DFT results

## YHg (space group Pm-3m), (110) surface, 13.0 Å film
DFT (r2SCAN) results
average nearest-neighbor distance ⟨d_NN⟩: 3.169 Å
z_max − z_min of the slab's atomic positions: 10.45 Å
shortest interatomic distance: 3.154 Å

## BiSeCl (space group Pnma), (010) surface, 6.2 Å film
DFT-LDA results
remark: doubtful: it includes the strain energy of another functional's geometry
surface energy γ: 0.45 J m⁻²

## indium, (110) thin film, thickness ≈ 15 Å, Al substituted for the outermost In
DFT (PBE) results
remark: doubtful
electronic DOS in a window of about ±0.2 eV centered on the Fermi energy: 0.476 states/eV per atom

## SnSi5C6 (space group P3m1), neutral Si vacancy (site 2 of 5), 36-atom cell, from the pure elements
revPBE results
remark: doubtful: it includes the strain energy of another functional's geometry
formation energy E_f: 6.81 eV

## Y2GeSiO7 (space group Cm), neutral silicon vacancy (V_Si), 55-atom simulation cell
AM05 results
total spin moment m_s of the cell: 4 Bohr magnetons
maximum atom-resolved spin moment: 1.099 Bohr magnetons

## NaInOS (space group Pmm2), neutral In-on-Na antisite, 32-atom cell, from the pure elements
MACE-MPA-0 (machine-learned potential) results
formation energy E_f: 1.50 eV

## (0001)-oriented lonsdaleite silicon surface, hydrogen-terminated film, 15.9 Å thick
hybrid DFT (HSE06) results
calculated energy band gap: 1.28 eV
lab value: bulk Si (4-layer polytype, P63/mmc): band gap 1.2 eV (optical transmission)

## Ag2In5 intermetallic, (001) thin film, ~7 Å thick ({210} of the parent cubic lattice)
DFT (PBEsol) results
cell parameter a: 4.346 Å
lattice parameter b: 10.07 Å
average nearest-neighbor distance ⟨d_NN⟩: 2.923 Å
thickness between the outermost atoms: 6.376 Å

## Ti2HfCN2 (space group I4/mmm)
DFT (r2SCAN) results
cell parameter a: 3.123 Å
unit-cell parameter c: 13.00 Å

## AlGaBAs3 (space group P3m1), indium replacing gallium (In_Ga), on 1 of 9 sublattice sites
DFT (r2SCAN) results
substitutional energy: 0.71 eV

## nickel cobalt sulfide (NiCoS2) (space group P-3m1), (10-10) face, 5.8 Å thin film
DFT (PBEsol) results
surface energy γ: 0.56 J m⁻²

## BaZnSbF (space group P4/nmm), Li substituting for Zn, 1 in 8
MACE-MPA-0 (machine-learned potential) results
substitutional energy: -0.39 eV

## β-nickel monoaluminide
EAM (force field) results
mean atomic volume: 11.4 Å^3/atom
lab value: volume 11.96 Å³/atom (diffraction)

## Ti2Ge2SeS (space group P4mm), neutral germanium antisite on the titanium site (Ge_Ti) (next to 4 Ge, 1 S and 4 Se), relative to the pure elements, supercell of 24 atoms
PET-OMat-S+D3(BJ) (machine-learned potential) results
formation energy E_f: 3.64 eV

## laitakarite (Bi4Se3), neutral selenium vacancy (V_Se) (6-fold site), biaxially strained by +0.8% in the (0001) plane, supercell of 28 atoms, bismuth-rich
optB88-vdW results
remark: doubtful: it includes the strain energy of another functional's geometry
formation energy E_f: 1.32 eV

## Bi2O2IBr (space group Pmn21)
DFT-LDA results
remark: doubtful: it includes the strain energy of another functional's geometry
formation energy from the elements: -1.28 eV per atom

## lead cadmium fluoride (PbCdF4) (space group R-3m)
DFT (PBE) results
cell parameter a: 4.084 Å
unit-cell parameter c: 19.68 Å

## Ti3HfSi2Ge2 (space group Fmmm)
DFT (PBE) results
remark: doubtful: the cell and its end members may not have kept one structure
ΔH_mix relative to Ti2SiGe (Pmmm) and Hf2SiGe (Pmmm): 15.75 meV per atom

## BaNCSCl (space group P21/m), (010) surface, 11.4 Å film
optB86b-vdW results
E_vac − E_CBM: 1.84 eV

## GeSiCSn (space group P3m1), (11-20) surface, 7.4 Å film
DFT (r2SCAN) results
ionization potential: 4.73 eV

## hafnium titanium silicide (HfTiSi4) (space group P-1), niobium replacing hafnium (Nb_Hf), on 1 of 6 sublattice sites
DFT (PBE) results
substitutional energy: 0.41 eV

## (110)-oriented magnesium carbonate surface (space group Pnma), 9.4 Å thin film
revTPSS results
calculated energy band gap: 4.13 eV

## zinc-blende SiGe (space group F-43m), (110) surface, 7.9 Å film, hydrogen-capped
DFT-LDA results
ionization potential: 4.38 eV

## BiSbSe2Te, two-dimensional crystal
DFT (PBEsol) results
E_vac − E_CBM: 4.75 eV